Simulation summary

We ran r2SCAN on YCo4Si (Cmmm) and found that its net moment is 0.00 μB per atom. When YCo4Si (alloy, P6/mmm) is measured, the saturation moment per atom is 0.4491 μB (5 K, SQUID saturation magnetisation).
We ran r2SCAN on Hf2CrCo3 (R-3m) and found that its net moment is 0.88 μB per atom.